Simulation summary

Ba4Ag (Pm-3m) / DFT-HSE06 / VRH Poisson's ratio: 0.253 / longitudinal wave velocity of the polycrystalline aggregate: 2.418 km s⁻¹ / transverse acoustic velocity vT in polycrystalline form: 1.391 km s⁻¹ / θD^el: 117.1 K
cubic HfNi3 intermetallic (Pm-3m, #221) / HISS / VRH Poisson's ratio: 0.294 / longitudinal wave velocity of the polycrystalline aggregate: 5.302 km s⁻¹ / transverse acoustic velocity vT in polycrystalline form: 2.865 km s⁻¹ / θD^el: 410.4 K
cubic Zn4SnSiO8 (F-43m, #216) / DFT-PBEsol / VRH Poisson's ratio: 0.376 / longitudinal wave velocity of the polycrystalline aggregate: 6.316 km s⁻¹ / transverse acoustic velocity vT in polycrystalline form: 2.813 km s⁻¹ / θD^el: 429.8 K
cubic lanthanum platinum antimonide LaPtSb (F-43m, #216) / DFT-PBEsol / VRH Poisson's ratio: 0.347 / longitudinal wave velocity of the polycrystalline aggregate: 3.798 km s⁻¹ / transverse acoustic velocity vT in polycrystalline form: 1.840 km s⁻¹ / θD^el: 208.4 K
cubic scandium tin carbide Sc6Sn2C (Fm-3m, #225) / DFT-r2SCAN / VRH Poisson's ratio: 0.254 / longitudinal wave velocity of the polycrystalline aggregate: 5.587 km s⁻¹ / transverse acoustic velocity vT in polycrystalline form: 3.209 km s⁻¹ / θD^el: 386.6 K
TaSn (P213) / DFT-PBEsol / VRH Poisson's ratio: 0.357 / longitudinal wave velocity of the polycrystalline aggregate: 4.207 km s⁻¹ / transverse acoustic velocity vT in polycrystalline form: 1.984 km s⁻¹ / θD^el: 246.7 K
cubic Hf2RuRh intermetallic (Fm-3m, #225) / DFT-r2SCAN / VRH Poisson's ratio: 0.380 / longitudinal wave velocity of the polycrystalline aggregate: 4.448 km s⁻¹ / transverse acoustic velocity vT in polycrystalline form: 1.955 km s⁻¹ / θD^el: 256.0 K
orthorhombic CaLaIrZn intermetallic (Amm2, #38) / DFT-PBEsol / VRH Poisson's ratio: 0.315 / longitudinal wave velocity of the polycrystalline aggregate: 3.584 km s⁻¹ / transverse acoustic velocity vT in polycrystalline form: 1.862 km s⁻¹ / θD^el: 216.0 K
CsCl-type CsI (Pm-3m) / DFT-PBEsol / VRH Poisson's ratio: 0.243 / longitudinal wave velocity of the polycrystalline aggregate: 2.226 km s⁻¹ / transverse acoustic velocity vT in polycrystalline form: 1.297 km s⁻¹ / θD^el: 119.5 K [experiment: Poisson's ratio = 0.255 (CsCl type, 286 K, Hill average from single-crystal constants, ultrasonic pulse), longitudinal speed of sound = 2.225 km/s (CsCl type, 286 K, Hill average from single-crystal constants, ultrasonic pulse), transverse speed of sound = 1.276 km/s (CsCl type, 286 K, Hill average from single-crystal constants, ultrasonic pulse), Debye temperature = 126 K (from the elastic constants, on a single crystal)]
rhombohedral Cr2MoRu intermetallic (R-3m, #166) / MACE-MPA-0 (machine-learned potential) / VRH Poisson's ratio: 0.347 / longitudinal wave velocity of the polycrystalline aggregate: 6.055 km s⁻¹ / transverse acoustic velocity vT in polycrystalline form: 2.930 km s⁻¹ / θD^el: 413.7 K
cubic V6RhGa intermetallic (Pm-3, #200) / DFT-PBEsol / VRH Poisson's ratio: 0.302 / longitudinal wave velocity of the polycrystalline aggregate: 6.703 km s⁻¹ / transverse acoustic velocity vT in polycrystalline form: 3.571 km s⁻¹ / θD^el: 503.7 K
NaCl-type thallium bromide / DFT-PBEsol / VRH Poisson's ratio: 0.343 / longitudinal wave velocity of the polycrystalline aggregate: 2.150 km s⁻¹ / transverse acoustic velocity vT in polycrystalline form: 1.051 km s⁻¹ / θD^el: 107.0 K [experiment: TlBr (CsCl type, Pm-3m): longitudinal speed of sound = 2.133 km/s (single crystal, 293 K, Hill average of single-crystal constants, ultrasonic pulse), transverse speed of sound = 1.096 km/s (single crystal, 298 K, Hill average of single-crystal constants, ultrasonic pulse); TlBr (Pm-3m): Poisson's ratio = 0.32, Debye temperature = 115 K]
LaY2Ga (Pmm2) / DFT-PBEsol / VRH Poisson's ratio: 0.339 / longitudinal wave velocity of the polycrystalline aggregate: 3.188 km s⁻¹ / transverse acoustic velocity vT in polycrystalline form: 1.575 km s⁻¹ / θD^el: 174.6 K
MgScPtRh (F-43m) / DFT (LDA) / VRH Poisson's ratio: 0.377
CsCl-type InPd / PET-OMAD-S (machine-learned potential) / VRH Poisson's ratio: 0.371 / longitudinal wave velocity of the polycrystalline aggregate: 4.029 km s⁻¹ / transverse acoustic velocity vT in polycrystalline form: 1.825 km s⁻¹ / θD^el: 237.6 K
B2 YCu / PET-OMAD-S (machine-learned potential) / VRH Poisson's ratio: 0.299 / longitudinal wave velocity of the polycrystalline aggregate: 4.312 km s⁻¹ / transverse acoustic velocity vT in polycrystalline form: 2.311 km s⁻¹ / θD^el: 282.7 K [experiment: Poisson's ratio = 0.3 (from measured elastic constants); YCu (Pnma): Debye temperature = 260 K (calorimetric, calorimetry 2-80 K)]
cubic Sc4P3Se (Pm-3m, #221) / BEEF-vdW / VRH Poisson's ratio: 0.218 / longitudinal wave velocity of the polycrystalline aggregate: 6.853 km s⁻¹ / transverse acoustic velocity vT in polycrystalline form: 4.116 km s⁻¹ / θD^el: 506.4 K
cubic Cu3AsSe4 (P-43m, #215) / DFT (LDA) / VRH Poisson's ratio: 0.370 / longitudinal wave velocity of the polycrystalline aggregate: 4.287 km s⁻¹ / transverse acoustic velocity vT in polycrystalline form: 1.946 km s⁻¹ / θD^el: 237.7 K [experiment: Cu3AsSe4 (I-42m): longitudinal speed of sound = 3.5 km/s (298 K, ultrasound), transverse speed of sound = 2.1 km/s (298 K, ultrasound); Cu3AsSe4 (sphalerite, F-43m): Debye temperature = 169 K]
SrGeBr6 (Fm-3m) / DFT-HSE06 / VRH Poisson's ratio: 0.363
orthorhombic VWIrAu intermetallic (Pmmm, #47) / DFT-PBEsol / VRH Poisson's ratio: 0.282 / longitudinal wave velocity of the polycrystalline aggregate: 5.207 km s⁻¹ / transverse acoustic velocity vT in polycrystalline form: 2.867 km s⁻¹ / θD^el: 389.2 K
Y3InO (Pm-3m) / DFT-PBEsol / VRH Poisson's ratio: 0.253 / longitudinal wave velocity of the polycrystalline aggregate: 5.053 km s⁻¹ / transverse acoustic velocity vT in polycrystalline form: 2.904 km s⁻¹ / θD^el: 348.0 K
cubic Y4NO3 (Pm-3m, #221) / DFT-PBEsol / VRH Poisson's ratio: 0.228 / longitudinal wave velocity of the polycrystalline aggregate: 7.089 km s⁻¹ / transverse acoustic velocity vT in polycrystalline form: 4.208 km s⁻¹ / θD^el: 580.8 K
cubic ZrAuIn intermetallic (F-43m, #216) / DFT-PBEsol / VRH Poisson's ratio: 0.303 / longitudinal wave velocity of the polycrystalline aggregate: 4.376 km s⁻¹ / transverse acoustic velocity vT in polycrystalline form: 2.326 km s⁻¹ / θD^el: 275.9 K
cubic lithium niobium osmium silicide LiNbOsSi (F-43m, #216) / N12 / VRH Poisson's ratio: 0.290 / longitudinal wave velocity of the polycrystalline aggregate: 6.051 km s⁻¹ / transverse acoustic velocity vT in polycrystalline form: 3.288 km s⁻¹ / θD^el: 459.1 K